First-principles data

At the BEEF-vdW level, In₂AlGaS₄ (space group I4̄2m) (remark: without LO-TO splitting) shows a highest optical phonon frequency at Γ of 436 1/cm.
At the PET-OMat-S (machine-learned potential) level, Ba₄SrTe₅ (space group R3̄m) (remark: without LO-TO splitting) shows a highest optical phonon frequency at Γ of 137 1/cm.
At the hybrid DFT (HSE06) level, Li2CdI4 (space group P-42m) (remark: without LO-TO splitting) shows a highest optical phonon frequency at Γ of 290 1/cm.
According to DFT (r2SCAN), Sr₂AuBiO₆ (space group C2/m) (+1.6% equibiaxial strain in (010)) (remark: without LO-TO splitting) has a highest optical phonon frequency at Γ of 670 1/cm.
According to DFT (r2SCAN), Ba₃Sc₄O₉ (space group R3̄) (remark: without LO-TO splitting) has a highest optical phonon frequency at Γ of 725 1/cm.
At the HISS level, T′-La₂CuO₄ (space group I4/mmm) (under biaxial strain of -2.25% in the (100) plane, other dimensions fixed) (remark: without LO-TO splitting) shows a highest optical phonon frequency at Γ of 544 1/cm. When unstrained La2CuO4 (Cmce) is measured, the highest zone-centre phonon is 684 cm⁻¹ (10 K, infrared reflectance with Kramers-Kronig analysis).
At the PET-OMat-S (machine-learned potential) level, Al₃GaSb₂Bi₂ (space group Fmm2) (-1% uniaxial deformation along [010]) (remark: without LO-TO splitting) shows a highest optical phonon frequency at Γ of 306 1/cm.
At the hybrid DFT (HSE06) level, RuRh₂Pt (space group I4̄m2) (remark: without LO-TO splitting) shows a highest optical phonon frequency at Γ of 221 1/cm.
According to DFT (PBEsol), BiTeS (space group C2/m) (remark: without LO-TO splitting) has a highest optical phonon frequency at Γ of 187 1/cm.
According to GFN1-xTB (tight binding), Pb₄SSe₂Te (space group P4/mmm) (under biaxial strain of +1% in the (001) plane, other dimensions fixed) (remark: without LO-TO splitting) has a highest optical phonon frequency at Γ of 247 1/cm.
According to SevenNet-0 (machine-learned potential), Ga4PAs2Sb (space group I-4) (-2% uniaxial strain along [110]) (remark: without LO-TO splitting) has a highest optical phonon frequency at Γ of 308 1/cm.
At the PET-OMat-S (machine-learned potential) level, TaV₂N₃ (space group R32) (remark: without LO-TO splitting) shows a highest optical phonon frequency at Γ of 659 1/cm.
According to DFT (PBEsol), VCrPt₄ (space group Pmmm) (-1.5% uniaxial deformation along [010]) (remark: without LO-TO splitting) has a highest optical phonon frequency at Γ of 257 1/cm.
At the hybrid DFT (HSE06) level, InBi (space group P4/nmm) (+2.4% biaxial strain in the (001) plane) (remark: without LO-TO splitting) shows a highest optical phonon frequency at Γ of 120 1/cm.
At the DFT (PBEsol) level, Li₂In₂Se₃Te (space group C2) (remark: without LO-TO splitting) shows a highest optical phonon frequency at Γ of 346 1/cm.
According to DFT (r2SCAN), Mn₂FeIn (space group F4̄3m) (constrained to the Mn₂FeAl lattice) (remark: without LO-TO splitting) has a highest optical phonon frequency at Γ of 242 1/cm.
At the r2SCAN+D3(BJ) level, GaCl2I (space group P-1) (at 2 GPa) (remark: without LO-TO splitting) shows a highest optical phonon frequency at Γ of 422 1/cm.
At the SevenNet-0 (machine-learned potential) level, L12 ZnPt3 (space group Pm-3m) (on the lattice of CoPt3) (remark: without LO-TO splitting) shows a highest optical phonon frequency at Γ of 181 1/cm.
According to PET-OMAD-S (machine-learned potential), Nb3Te (space group Pm-3n) (remark: without LO-TO splitting) has a highest optical phonon frequency at Γ of 246 1/cm.
At the PBEsol+D3 level, PH₂F₃ (space group Cmcm) (remark: without LO-TO splitting) shows a highest optical phonon frequency at Γ of 2542 1/cm.
According to DFT (r2SCAN), WC-type MoN (space group P-6m2) (+3.6% shear strain between [11-20] and [0001]) (remark: without LO-TO splitting) has a highest optical phonon frequency at Γ of 547 1/cm.
According to DFT (PBEsol), Au₄CuAl (space group Cmmm) (remark: without LO-TO splitting) has a highest optical phonon frequency at Γ of 273 1/cm.
According to MACE-MPA-0 (machine-learned potential), Sn₄Se₅ (space group I4/m) (constrained to the Sn₄S₅ lattice) (remark: without LO-TO splitting) has a highest optical phonon frequency at Γ of 155 1/cm.
According to DFT (PBEsol), FeB2 (space group Pnma) (at 5 GPa) (remark: without LO-TO splitting) has a highest optical phonon frequency at Γ of 958 1/cm.